{"formula": "As1 Mg1 Na1", "sg": "No. 129", "case": "(101) face, 11.2 Å film", "xc": "LAK", "remark": "doubtful: it includes the strain energy of another functional's geometry", "surface energy [J/m2]": 0.83}
{"formula": "Cs1 I1", "sg": "No. 225", "experiment": "Cs1 I1 (Pm-3m): volume 47.62 Å³/atom (diffraction)", "xc": "r²SCAN", "volume [Å³/atom]": 59.3}
{"formula": "In", "sg": "No. 194", "case": "(0001) face, 8.1 Å film", "experiment": "In (I4/mmm): mean surface energy 0.674 J/m² (high temperature, near melting point)", "xc": "GGA-PBEsol", "surface energy [J/m2]": 0.39}
{"formula": "Ge", "case": "(001) face, 7.2 Å film, hydrogen-capped", "xc": "GGA-PBE", "electron affinity [eV]": 3.60}
{"formula": "tetragonal WSi2", "sg": "I4/mmm", "case": "under -2.4% of biaxial strain in the (001) plane", "experiment": "unstrained WSi2 (MoSi2 type, I4/mmm): a = 3.21 Å", "xc": "GGA-PBE", "lattice constant a [Å]": 3.152, "lattice constant c [Å]": 7.944}
{"formula": "C2 N3 Nb6 Si1", "sg": "No. 38", "xc": "GGA-PBE", "density of states within about 0.4 eV of the Fermi level [states/eV per atom]": 0.522}
{"formula": "Al1 In1 N8 Sc6", "sg": "No. 8", "xc": "GGA-PBEsol", "formation energy [eV/atom]": -1.66}
{"formula": "Hf1 N3 Ta1 Zr1", "sg": "No. 5", "xc": "GGA-PBEsol", "density of states within about 0.4 eV of the Fermi level [states/eV per atom]": 0.333}
{"formula": "MgSnSTe", "sg": "R3m", "case": "(11-20) surface, 18.3 Å film", "xc": "HSE06@PBE", "calculated smallest direct gap [eV]": 0.844}
{"formula": "ordered Cd₀.₇₅Zn₀.₂₅Te", "sg": "No. 215", "case": "Ga dopant on a Zn site, 1 in 4", "xc": "GGA-PBEsol", "remark": "doubtful", "net spin moment of the cell [μB]": 0.499, "largest spin moment on one atom [μB]": 0.109}
{"formula": "ReAg2Cl6", "sg": "R-3", "xc": "HSE06", "remark": "not the ground state", "calculated widest gap near the Fermi level [eV]": 2.550, "calculated gap between filled and empty levels [eV]": 2.550, "largest spin moment on one atom [μB]": 2.638}
{"formula": "Al2 B2 N3 P1", "sg": "No. 6", "xc": "PBE+D3(BJ)", "remark": "doubtful: it includes the strain energy of another functional's geometry", "formation energy [eV/atom]": -0.57}
{"formula": "Al4 S1 Se1 Te2", "case": "nanosheet", "xc": "optB86b-vdW", "remark": "doubtful", "ionization potential [eV]": 5.31}
{"formula": "InAlAs2", "sg": "Cm", "xc": "HSE06@PBE", "calculated band gap [eV]": 1.29}
{"formula": "Mo1 S4 Zr1", "sg": "No. 187", "xc": "GFN1-xTB (tight binding)", "remark": "doubtful: it relaxed to a cell whose proportions differ from the given one's by over 8%", "bulk modulus [GPa]": 53}
{"formula": "Mo3 Re1 S3 Se2 Te3", "sg": "No. 8", "xc": "GGA-PBE", "remark": "doubtful: it includes the strain energy of another functional's geometry", "energy of mixing from Mo4S3Se2Te3 and Re4S3Se2Te3 in the Cm structure [meV/atom]": 9.264}
{"formula": "SnGe3Si2N8", "sg": "C2", "case": "neutral Sn interstitial, 28-atom cell", "xc": "GGA-PBEsol", "largest shift of a host atom [Å]": 1.322}
{"formula": "cubic perovskite KNiF₃", "xc": "r²SCAN", "magnetic moment [μB/atom]": 0.40}
{"formula": "Cu1 Ta1", "sg": "No. 166", "case": "neutral Cu on the Ta site, 32-atom cell", "xc": "GGA-PBEsol", "density of states within about 0.4 eV of the Fermi level [states/eV per atom]": 0.728}
{"formula": "Ge4SeS3", "case": "sheet", "xc": "GGA-PBE", "highest zone-centre vibration of the computed cell [cm⁻¹]": 321.1, "energy of mixing from GeSe and GeS as such sheets [meV/atom]": 4.703}
{"formula": "Al1 Ga1 Se3", "sg": "No. 155", "xc": "GGA-PBE", "volume [Å³/atom]": 21.7}
{"formula": "cuprite-type Ag₂O", "experiment": "a = 4.736 Å (cubic), density 7.1 g/cm³ (293 to 298 K)", "xc": "LDA", "lattice constant a [Å]": 4.637, "density [g/cm³]": 7.719, "mean distance to the nearest neighbour [Å]": 2.008, "shortest distance between two atoms [Å]": 2.008}
{"formula": "Ag5 Cd3 Zn8", "sg": "No. 221", "xc": "vdW-DF2", "density of states within about 0.4 eV of the Fermi level [states/eV per atom]": 0.233}
{"formula": "Bi4 Sb2 Se3 Te6", "sg": "No. 8", "case": "nanosheet, 2 layers", "xc": "PBE+D3(BJ)", "hole mass (harmonic mean over directions) [m_e]": 0.252}
{"formula": "O1 Zn1", "case": "slab cut parallel to the (10-10) plane, about 8 Å thick", "xc": "GGA-PBEsol", "lattice constant a [Å]": 3.232, "lattice constant b [Å]": 5.217, "mean distance to the nearest neighbour [Å]": 1.903, "height between the outermost atoms [Å]": 6.604}
{"formula": "delafossite AgInO2", "sg": "R-3m", "case": "Pb substituting for In, 1 in 7", "xc": "r2SCAN+rVV10", "substitution energy [eV]": 2.50}
{"formula": "Mn1 Ni1 Te2", "sg": "No. 164", "case": "(10-10) face, 3.5 Å film", "xc": "GGA-PBE", "mean distance to the nearest neighbour [Å]": 2.678, "distance between the film's outermost nuclei [Å]": 2.225, "shortest distance between two atoms [Å]": 2.632}
{"formula": "Al1 N1", "case": "(10-10) face, 5.4 Å film", "experiment": "bulk Al1 N1 (adamantine, P63mc): band gap 6.2 eV (300 K)", "xc": "HSE06@PBE", "calculated smallest direct gap [eV]": 3.839}
{"formula": "C1 Hf1", "sg": "No. 71", "xc": "GGA-PBE", "density of states within about 0.4 eV of the Fermi level [states/eV per atom]": 0.146}
{"formula": "Ge4 S2 Se1 Te1", "sg": "No. 6", "xc": "LDA", "remark": "doubtful: the cell and its end members may not have kept one structure", "energy of mixing from Ge2SSe and Ge2STe in the P21/m structure [meV/atom]": 13.83}
{"formula": "Al3 Si1 Sn1 Y2", "sg": "No. 8", "case": "In dopant on a Sn site, 1 in 4", "xc": "GGA-PBE", "density of states within about 0.4 eV of the Fermi level [states/eV per atom]": 0.321}
{"formula": "phi-AgIn₂", "case": "(101) face, 10.8 Å film", "xc": "GGA-PBEsol", "surface energy [J/m2]": 0.66}